CoPdAs in F-43m, No. 216 | DFT-r2SCAN | atomic volume: 14.8 Å3/atom
ZrTa2VS8 in P2/m, No. 10 | rVV10 | atomic volume: 20.4 Å3/atom
CsCrTeO6 in P312, at 5 GPa | MACE-MPA-0+D3(BJ) (machine-learned potential) | atomic volume: 15.8 Å3/atom
C4H7BrINS2 in Cc, No. 9 | PET-MAD-S 1.6 (machine-learned potential) | atomic volume: 14.9 Å3/atom; vs lab value: volume = 14.56 Å³/atom (293 K, diffraction)
In3GaAl2Sb6 in Pm, No. 6 | PET-MAD-S 1.6 (machine-learned potential) | atomic volume: 32.0 Å3/atom
K5PdAgO2 in P4/mmm, No. 123, [001] axis strained uniaxially by -1% | DFT-PBEsol | atomic volume: 28.3 Å3/atom
Cd2GeO4 in Pbam | DFT-PBEsol | atomic volume: 11.6 Å3/atom; vs lab value: Cd2GeO4 (Pnma): volume = 13.54 Å³/atom (diffraction)
CrNi6As in P4/mmm | MACE-MPA-0 (machine-learned potential) | atomic volume: 11.4 Å3/atom